Task: estimate the DFT-PBEsol result for cubic Mn3GaN in Pm-3m, #221.
Answer: density of states within about 0.2 eV of the Fermi level 0.668 states/eV per atom, spin polarisation near the Fermi level -28.30 % and largest spin moment on one atom 0.986 μB
Experimentally, Mn3GaN (Pm-3m) has an ordered moment of 2.34 μB (cubic, for Mn, 4.2 K).

Task: estimate the DFT-PBEsol result for a freestanding sheet of NbMoTe4.
Answer: density of states within about 0.2 eV of the Fermi level 0.350 states/eV per atom

Task: estimate the DFT (LDA) result for tetragonal CoRhNiAl3 in P4mm, #99.
Answer: density of states within about 0.2 eV of the Fermi level 0.535 states/eV per atom, spin polarisation near the Fermi level 4.27 % and largest spin moment on one atom 0.228 μB

Q: What does rSCAN give for AuHg3 in Pm-3m?
A: The density of states within about 0.2 eV of the Fermi level is 0.351 states/eV per atom.

Q: What does DFT-r2SCAN give for orthorhombic ZrTa2Si6 in C222, #21 (-0.8% (010) biaxial strain)?
A: The density of states within about 0.2 eV of the Fermi level is 0.205 states/eV per atom, the energy relative to the unstrained cell is 2.829 meV/atom and the mean in-plane stress, positive in tension is -3.806 GPa.

Q: What does WC give for W2MoCrN4 in P-3m1 (-0.75% uniaxial strain along [11-20]) (remark: doubtful)?
A: The density of states within about 0.2 eV of the Fermi level is 0.450 states/eV per atom.

Q: What does PW91 give for Hf2Ta3C5 in R-3m (-1% uniaxial strain along [1-100])?
A: The density of states within about 0.2 eV of the Fermi level is 0.253 states/eV per atom.

Q: What does WC give for monoclinic Pt2Pd2Si3Ge in Pm, #6?
A: The density of states within about 0.2 eV of the Fermi level is 0.279 states/eV per atom.

Task: estimate the DFT (LDA) result for AlB2-type HfB2.
Answer: density of states within about 0.2 eV of the Fermi level 0.098 states/eV per atom

Q: What does DFT-PBEsol give for HfN in F-43m?
A: The density of states within about 0.2 eV of the Fermi level is 0.319 states/eV per atom and the mean Fermi velocity is 7.473 10⁵ m/s.

Q: What does DFT-PBE give for trigonal Li2CaSnO4 in P-3m1, #164 (remark: doubtful)?
A: The density of states within about 0.2 eV of the Fermi level is 0.147 states/eV per atom.

Q: What does DFT-PBEsol give for rhombohedral BiRuO3 in R3c, #161?
A: The density of states within about 0.2 eV of the Fermi level is 0.617 states/eV per atom.

Task: estimate the BLYP result for TiSi2TaC4 in P3m1 (+0.8% biaxial strain in the (11-20) plane).
Answer: density of states within about 0.2 eV of the Fermi level 0.304 states/eV per atom

Q: What does SCAN give for W?
A: The density of states within about 0.2 eV of the Fermi level is 0.408 states/eV per atom, the mean Fermi velocity is 9.072 10⁵ m/s, the Drude plasma energy (mean over directions) is 8.132 eV and the resistivity times mean free path, ρλ (mean over directions) is 7.905 10⁻¹⁶ Ω m².
Experimentally, W (Im-3m) has a plasma energy of 6.2 eV (295 K, Drude fit). Experimentally, W (Im-3m) has a product of resistivity and mean free path of 10.1 10⁻¹⁶ Ω m² (film, by Fuchs' model, Fuchs-Sondheimer fit of resistivity against thickness).

Q: What does DFT-PBE give for LaB6 in Pm-3m?
A: The density of states within about 0.2 eV of the Fermi level is 0.122 states/eV per atom.

Q: What does DFT-PBE give for rock-salt VC?
A: The density of states within about 0.2 eV of the Fermi level is 0.571 states/eV per atom, the mean Fermi velocity is 4.620 10⁵ m/s, the shear modulus (Hill average) is 210.6 GPa, the Young's modulus (Hill average) is 514.1 GPa, the elastic constant C11 is 641.4 GPa and the elastic constant C12 is 139.2 GPa.
When it is measured, the shear modulus is 159 GPa and the Young's modulus is 434 GPa (ceramic, 298 K, self-bonded sintered compact).